[rSCAN] calcite-type InBO₃ (space group R-3c, No. 167): computed band gap = 3.5 eV [observed: band gap = 5.4 eV (powder)]
[PBEsol] In₃BN₃P (space group P3m1, No. 156), -1% biaxial strain in the (11-20) plane: computed band gap = 0.0 eV